Computed values

- CdCs4F12Ni3 (R-3m, #166): PBEsol calculated bandgap energy 1.1 eV
- C2MnN2S2, isolated sheet: LDA net magnetic moment μ 0.1 μB/atom
- Ag2Au5 (R-3m, #166), (0001) plane strained biaxially by -1.5%: EAM (force field) average volume per atom 17 Å^3/atom
- TiSiO4 (I41md): vdW-DF2 directionally averaged hole effective mass (harmonic mean) 1.609 m0
- SiGe (Pm): GFN1-xTB (tight binding) (remark: without LO-TO splitting) ω_max(Γ) 432 cm-1; vs expt.: Si0.5Ge0.5 (diamond-type random alloy, Fd-3m): highest zone-centre phonon 490 cm⁻¹ (film, 300 K, Raman scattering)
- ordered Hf0.5Zr0.5Si0.5Ge0.5Te4, isolated sheet, uniaxial strain of -1% parallel to the shortest primitive vector: PBE electron band mass 0.50 m0
- CdCuO4Sn2 (Pmm2, #25), at a pressure of 6 GPa: PBE+D3(BJ) a-axis length 5.452 angstrom, cell parameter along the b axis 5.453 angstrom, unit-cell parameter c 3.788 angstrom, crystallographic density D_x 7.040 g/cc, average distance from each atom to its closest neighbor 2.053 angstrom
- hexagonal close-packed elemental magnesium, at a pressure of 8 GPa: RPBE+D3 DOS within ~0.2 eV of E_F 0.376 states/eV per atom
- Au2PPbSb (Amm2, #38): SevenNet-0 (machine-learned potential) lowest optical phonon frequency at Γ (imaginary shown as negative) -39.16 cm-1
- IrS4Ta (Pmn2_1, #31), (001) plane strained biaxially by +1.6%: PBE+D3(BJ) calculated bandgap energy 0.3 eV
- ordered Ge0.9Si0.1 (R3m, #160), +2.4% (0001) biaxial strain, out-of-plane dimension fixed: LDA E(ε) − E(0) 13.45 meV/atom, average in-plane stress (tensile positive) 3.926 GPa
- GdPtHgMg (F-43m): PBE a-axis length 7.000 angstrom, crystallographic density D_x 11.18 g/cc, average distance from each atom to its closest neighbor 3.031 angstrom, minimum first-shell coordination distance d_min of Gd 3.031 angstrom, d_max from Gd to its first coordination shell 3.031 angstrom
- BBa2Cl17Zr6 (I4/m, #87), at a pressure of 1 GPa: PBE0@PBE calculated minimum vertical band gap 2.442 eV
- IrIn2 (Fddd), -1.6% biaxial strain in the (010) plane: SevenNet-0 (machine-learned potential) average volume per atom 20 Å^3/atom
- Fe3AlH (Pm-3m): PBEsol a-axis length 3.635 angstrom, crystallographic density D_x 6.761 g/cc, average distance from each atom to its closest neighbor 1.968 angstrom, minimum first-shell coordination distance d_min of Al 2.570 angstrom, d_max from Al to its first coordination shell 2.570 angstrom
- ordered W0.5Mo0.5Se2, isolated sheet, -0.75% in-plane uniaxial strain perpendicular to the shortest lattice vector: HSE06@PBE calculated minimum vertical band gap 2.088 eV